{"compound": "RhV", "space_group": "P4/mmm", "system": "+1% uniaxial strain along [100]", "method": "HISS", "density of states within about 0.2 eV of the Fermi energy [states/eV per atom]": 0.737, "mean Fermi velocity ⟨v_F⟩ [10⁵ m/s]": 6.272, "E_strained − E_unstrained [meV/atom]": 1.645, "uniaxial normal stress (compression negative) [GPa]": 3.522}
{"compound": "ZnCu2GeSTe3", "space_group": "Amm2", "system": "at 6 GPa", "method": "PBEsol", "density of states within about 0.4 eV of the Fermi energy [states/eV per atom]": 0.281}
{"compound": "ZrTeS4", "space_group": "P2/m", "method": "rev-vdW-DF2", "average volume per atom [Å³/atom]": 23.6}
{"compound": "KAlSeTe", "space_group": "P2221", "method": "PBEsol", "formation enthalpy [eV/atom]": -0.89}
{"compound": "AlLiO2", "space_group": "Aem2", "method": "r2SCAN", "formation enthalpy [eV/atom]": -2.91, "expt.": "AlLiO2 (P41212): formation enthalpy -1190 kJ/mol (298 K, Kubaschewski's thermochemical tables)"}
{"compound": "Ga2AgCuSe4", "space_group": "C2", "method": "MS1", "calculated energy band gap [eV]": 0.41}
{"compound": "TlSbF4", "space_group": "C2", "method": "PBEsol", "calculated direct band gap [eV]": 3.966}
{"compound": "CaRh3Ga2", "space_group": "P6/mmm", "method": "PET-MAD-S 1.6 (machine-learned potential)", "bulk modulus B [GPa]": 134}
{"compound": "SnAlPt2Ca", "space_group": "P4/nmm", "system": "-2% uniaxial strain along [110]", "method": "WC", "density of states within about 0.2 eV of the Fermi energy [states/eV per atom]": 0.543}
{"compound": "CrSrF6", "space_group": "R-3m", "method": "HSE06", "remark": "doubtful: the run may have ended in a false, metastable or unconverged electronic or spin state", "calculated energy band gap [eV]": 0.00}
{"compound": "Ru3Pd3Al5Sn", "space_group": "Cmm2", "system": "+0.5% biaxial strain in the (001) plane", "method": "r2SCAN", "average volume per atom [Å³/atom]": 14.3}
{"compound": "Al2Ga4PSb5", "space_group": "P3m1", "system": "+2.25% uniaxial strain along [1-100]", "method": "HSEsol", "calculated direct band gap [eV]": 0.210}